First-principles data

formula; symmetry; system; experimental value; method; remark; result
MoSeTe; -; sheet; -; DFT-LDA; -; theoretical minimum direct band gap 1.430 eV
Nd2BiO2; I4/mmm; -; -; DFT (PBEsol); -; V/N 21.0 Å3/atom
CoN; F-43m; -1.2% uniaxial strain along [111]; unstrained CoN (zincblende, F-43m): a = 4.297 Å; DFT (PBE); -; "unit-cell edge length a 4.244 Å; ρ 6.338 g cm⁻³; avg. NN distance rNN 1.829 Å; shortest Co–neighbor distance in the first coordination shell 1.829 Å; longest Co–X distance (X = first-shell neighbor) 1.841 Å; mean lateral strain ε_lat 0.467 %"
NiAs-type chromium antimonide; -; -; ordered moment 2.7 μB (B8_1 (NiAs type), for Cr, given as 2S, below Neel point, neutron diffraction); DFT-LDA; -; "density of states within about 0.2 eV of the Fermi energy 0.690 states/eV per atom; spin polarisation of the electronic states near the Fermi level 22.44 %; largest on-site spin moment 2.270 μB"
InGa5P5Sb; P3m1; -; -; DFT-LDA; -; V/N 21.8 Å3/atom
TiMo3Fe8; P3m1; -1% uniaxial strain along [0001]; -; DFT-LDA; -; "density of states within about 0.4 eV of the Fermi energy 1.365 states/eV per atom; strain energy 1.239 meV atom⁻¹; σ (uniaxial, tension positive) -3.901 GPa"
Ge2SnN4; P2_1/m; -; -; r2SCAN meta-GGA; -; theoretical E_gap 1.29 eV
TiW; Cmmm; (001) in-plane biaxial strain of -2%; -; MACE-MPA-0 (machine-learned potential); -; lowest zone-center optical phonon frequency (negative if imaginary) 139.1 cm⁻¹
K; Im-3m; -; volume 75.62 Å³/atom (diffraction); DFT (PBE); -; V/N 73.7 Å3/atom
Sc3In2N5; I4/mmm; (001) in-plane biaxial strain of +1.5%; -; PET-MAD-S 1.6 (machine-learned potential); -; lowest zone-center optical phonon frequency (negative if imaginary) 112.4 cm⁻¹
Zn5Se4Te; I-4m2; -; -; mBJ; -; CBM effective mass 0.19 m_0
BaCaSn2O6; Fm-3m; -; -; SevenNet-0 (machine-learned potential); without LO-TO splitting; ω_max(Γ) 776 cm⁻¹
Ag2InSn; P-6m2; -; -; PET-MAD-S 1.6 (machine-learned potential); -; V/N 21.3 Å3/atom
Zr3CN; R-3; (0001) biaxial strain, ε∥ = -3%, ε⊥ = 0; -; DFT (PBEsol); -; "avg. NN distance rNN 2.223 Å; shortest C–neighbor distance in the first coordination shell 2.231 Å; longest C–X distance (X = first-shell neighbor) 2.273 Å"
wurtzite cadmium selenide; -; -; volume 28.05 Å³/atom (diffraction); PET-MAD-S 1.6+D3(BJ) (machine-learned potential); -; V/N 28.3 Å3/atom
MgLaInO4; I4mm; -; -; DFT (PBEsol); doubtful; harmonic mean of the directional hole effective masses 2.440 m_0
Cs3CoBr5; I4/mcm; FM ordering; -; DFT (PBE); -; net magnetization 0.33 μ_B/atom
MnFe2Pt9; P4/mmm; -; -; r2SCAN meta-GGA; doubtful: it includes the strain energy of another functional's geometry; formation energy per atom -0.37 eV/atom
Li3Ag2F5; Immm; -; -; DFT (PBEsol); -; theoretical minimum direct band gap 1.145 eV
ScAlN2O8; C2; -; -; SevenNet-l3i5 (machine-learned potential); -; V/N 11.6 Å3/atom
HfZrCN; Pm; -; -; DFT (PBEsol); -; formation energy per atom -1.52 eV/atom
AlSb (aluminum antimonide); F-43m; -; volume 28.86 Å³/atom (diffraction); r2SCAN meta-GGA; -; V/N 29.6 Å3/atom
WMoSe4; -; sheet, -0.8% biaxial strain in its plane; -; DFT (PBE); -; conduction band minimum below the vacuum level 3.66 eV
MoTiCr2N4; P2/m; lattice parameters set to HfTiCr2N4 values; -; WC; -; "density of states within about 0.2 eV of the Fermi energy 0.511 states/eV per atom; spin polarisation of the electronic states near the Fermi level 24.69 %; largest on-site spin moment 2.424 μB"